Calculated properties

| compound | space group | case | experimental value | functional | result |
|---|---|---|---|---|---|
| Mn6InGaC2 | P4/mmm | +3% biaxial strain in the (001) plane | - | DFT (PBE) | unit-cell parameter a 3.977 Å; unit-cell edge length c 7.627 Å; D_calc 7.409 g/cm^3; average nearest-neighbor distance ⟨d_NN⟩ 2.107 Å; minimum first-shell coordination distance d_min of Mn 1.905 Å; d_max from Mn to its first coordination shell 1.994 Å |
| AgSnF6 | P-1 | - | a = 5.204, b = 5.253, c = 5.632 Å (powder, on the paper's own axes) | DFT (PBE) | unit-cell parameter a 5.392 Å; lattice constant b 5.574 Å; unit-cell edge length c 5.761 Å; D_calc 4.307 g/cm^3; average nearest-neighbor distance ⟨d_NN⟩ 2.012 Å |
| CaCoSn2O6 | C2/c | - | - | PBE+U | unit-cell parameter a 10.62 Å; lattice constant b 9.328 Å; unit-cell edge length c 5.359 Å; β (conventional cell) 93.10 deg |
| SnGe3Se4 | Pm | +1.5% uniaxial strain along [010] | - | rev-vdW-DF2 | unit-cell parameter a 4.358 Å; lattice constant b 4.023 Å; unit-cell edge length c 11.23 Å; D_calc 5.504 g/cm^3; average nearest-neighbor distance ⟨d_NN⟩ 2.613 Å; minimum first-shell coordination distance d_min of Ge 2.558 Å |
| GeS | - | free-standing 2D crystal, -0.8% uniaxial strain in its plane, at right angles to a shortest lattice vector | - | DFT (PBEsol) | unit-cell parameter a 3.759 Å; average nearest-neighbor distance ⟨d_NN⟩ 2.374 Å; z_max − z_min of the atomic positions 2.400 Å; minimum first-shell coordination distance d_min of Ge 2.374 Å; d_max from Ge to its first coordination shell 2.517 Å; transverse in-plane strain ε_trans 0.378 % |
| Li2PbSn | P4/mmm | -3% uniaxial strain along [110] | - | DFT (PBE) | unit-cell parameter a 4.904 Å; unit-cell edge length c 3.553 Å; D_calc 6.606 g/cm^3; average nearest-neighbor distance ⟨d_NN⟩ 3.028 Å; minimum first-shell coordination distance d_min of Pb 3.028 Å; d_max from Pb to its first coordination shell 3.028 Å |
| PtReS4 | P2/m | at 2 GPa | - | rev-vdW-DF2 | unit-cell parameter a 4.973 Å; lattice constant b 3.312 Å; unit-cell edge length c 6.329 Å; D_calc 8.124 g/cm^3; average nearest-neighbor distance ⟨d_NN⟩ 2.386 Å; minimum first-shell coordination distance d_min of Re 2.376 Å |
| TiTaSi4 | F222 | -1.5% biaxial strain in the (001) plane | - | DFT (PBE) | unit-cell parameter a 4.747 Å; lattice constant b 8.210 Å; unit-cell edge length c 8.698 Å; D_calc 6.686 g/cm^3; average nearest-neighbor distance ⟨d_NN⟩ 2.554 Å; minimum first-shell coordination distance d_min of Ta 2.597 Å |
| PbSnCO | P3m1 | - | - | rev-vdW-DF2 | unit-cell parameter a 3.668 Å; unit-cell edge length c 6.599 Å; D_calc 7.642 g/cm^3; average nearest-neighbor distance ⟨d_NN⟩ 2.221 Å |
| SrB2VO6 | R-3 | - | - | PBE+U | unit-cell parameter a 4.949 Å; unit-cell edge length c 16.31 Å |
| La2PdCoSi4 | Amm2 | at 16 GPa | - | DFT (PBEsol) | unit-cell parameter a 6.264 Å; lattice constant b 3.837 Å; unit-cell edge length c 10.87 Å; D_calc 7.060 g/cm^3; average nearest-neighbor distance ⟨d_NN⟩ 2.436 Å; minimum first-shell coordination distance d_min of Pd 2.378 Å |
| WS2 | - | free-standing 2D crystal, +1.5% uniaxial strain in its plane, at right angles to a shortest lattice vector | - | DFT (PBE) | unit-cell parameter a 3.192 Å; lattice constant b 5.809 Å; average nearest-neighbor distance ⟨d_NN⟩ 2.427 Å; z_max − z_min of the atomic positions 3.482 Å; minimum first-shell coordination distance d_min of W 2.402 Å; d_max from W to its first coordination shell 2.794 Å |
| HfZrTiN3 | I4mm | - | - | DFT (PBEsol) | unit-cell parameter a 3.140 Å; unit-cell edge length c 13.32 Å; D_calc 9.091 g/cm^3; average nearest-neighbor distance ⟨d_NN⟩ 2.170 Å; minimum first-shell coordination distance d_min of Hf 2.120 Å; d_max from Hf to its first coordination shell 2.281 Å |
| CsFeS2 | Immm | +1.5% biaxial strain in the (001) plane | CsFeS2 (Immm): a = 5.42, b = 7.13, c = 11.92 Å (diffraction, on the paper's own axes); unstrained CsFeS2 (Immm): density = 3.64 g/cm³ (X-ray density, X-ray diffraction) | DFT (PBE) | unit-cell parameter a 5.407 Å; lattice constant b 7.328 Å; unit-cell edge length c 12.34 Å; D_calc 3.437 g/cm^3; average nearest-neighbor distance ⟨d_NN⟩ 2.548 Å; minimum first-shell coordination distance d_min of Fe 2.216 Å |
| Ga2InN3 | P-3m1 | -2% uniaxial strain along [11-20] | - | DFT (PBE) | unit-cell parameter a 3.134 Å; unit-cell edge length c 7.710 Å; D_calc 7.621 g/cm^3; average nearest-neighbor distance ⟨d_NN⟩ 2.155 Å; minimum first-shell coordination distance d_min of In 2.301 Å; d_max from In to its first coordination shell 2.303 Å |
| PbZnSe2 | R-3m | at 1 GPa | - | r2SCAN meta-GGA | unit-cell parameter a 4.003 Å; unit-cell edge length c 20.20 Å; D_calc 7.650 g/cm^3; average nearest-neighbor distance ⟨d_NN⟩ 2.785 Å |